{"compound": "C2H6Zn", "space_group": "P21/c", "system": "at 2 GPa", "method": "r²SCAN+rVV10", "remark": "doubtful", "direction-averaged hole mass m_h (harmonic mean) [m₀]": 1.743}
{"compound": "L21 MnFe₂Si", "system": "under biaxial strain of +2% in the (001) plane", "expt.": "unstrained MnFe2Si (L2_1, Fm-3m): saturation moment per atom = 0.583 μB", "method": "HSE06", "magnetization M [Bohr magnetons per atom]": 1.88}
{"compound": "Pb₂RuTaO₆", "space_group": "P4/mmm, No. 123", "system": "under biaxial strain of -1% in the (110) plane", "method": "OFR2", "magnetization M [Bohr magnetons per atom]": 0.10}
{"compound": "Au₂SnSb", "space_group": "P4/mmm, No. 123", "method": "PBEsol+D3", "electronic DOS in a window of about ±0.2 eV centered on the Fermi energy [states/eV per atom]": 0.445, "average Fermi velocity [10⁵ m/s]": 11.38}
{"compound": "BaCaSnBiO₆", "space_group": "F4̄3m, No. 216", "system": "at 12 GPa", "method": "HSE06", "electronic DOS in a window of about ±0.2 eV centered on the Fermi energy [states/eV per atom]": 0.090}
{"compound": "Rb₃CrH₆", "space_group": "Fm3̄m, No. 225", "method": "r2SCAN", "bulk elastic modulus [GPa]": 23}
{"compound": "trititanium aluminide", "space_group": "P6₃/mmc, No. 194", "system": "under biaxial strain of +1% in the (112̄0) plane", "expt.": "unstrained Ti3Al (P63/mmc): volume = 16.72 Å³/atom (300 K, diffraction)", "method": "EAM (force field)", "mean atomic volume [Å³/atom]": 17.4}
{"compound": "SnGa4S7", "space_group": "Pc", "expt.": "band gap = 3.1 eV (monoclinic)", "method": "revM06", "computed min. direct gap [eV]": 5.155}
{"compound": "KTlI2", "space_group": "R-3m", "method": "SevenNet-0 (machine-learned potential)", "formation energy per atom [eV per atom]": -1.22}
{"compound": "VNi₃Se₄", "space_group": "P4̄2m, No. 111", "method": "HSEsol", "mean atomic volume [Å³/atom]": 18.0}
{"compound": "KLiNb₂S₆", "space_group": "R3, No. 146", "system": "under biaxial strain of +1% in the (101̄0) plane", "method": "PBEsol", "mean atomic volume [Å³/atom]": 25.5}
{"compound": "Fe3N", "space_group": "P6322", "system": "spins up-down-up-down", "method": "r2SCAN", "remark": "doubtful", "ΔE vs. the FM-start solution [meV per Fe atom]": 165.8}